Crystal; Space group; measured; Functional; Remark; Result
dimorphite (As4S3); Pnma; -; RPBE; "it relaxed far from the starting structure; from a calculation that gave no moduli"; "second-order elastic constant C11 0.8 GPa; second-order elastic constant C12 0.4 GPa; second-order elastic constant C13 0.5 GPa; second-order elastic constant C33 0.7 GPa; second-order elastic constant C44 0.3 GPa; second-order elastic constant C66 0.2 GPa"
Be; P6₃/mmc; shear modulus 145 GPa (polycrystal, high-purity block, ultrasonic), Young's modulus 303 GPa (hcp), Poisson's ratio 0.05 (293 K), C11 293.6 GPa (single crystal, 300 K), C12 25.9 GPa (hcp, single crystal, 298 K), C13 14 GPa (hcp, single crystal, 298 K); r2SCAN+D4; -; "G_iso 170 GPa; isotropic Young's modulus 352 GPa; isotropic Poisson's ratio 0.0364; second-order elastic constant C11 334 GPa; second-order elastic constant C12 27.8 GPa; second-order elastic constant C13 2.3 GPa"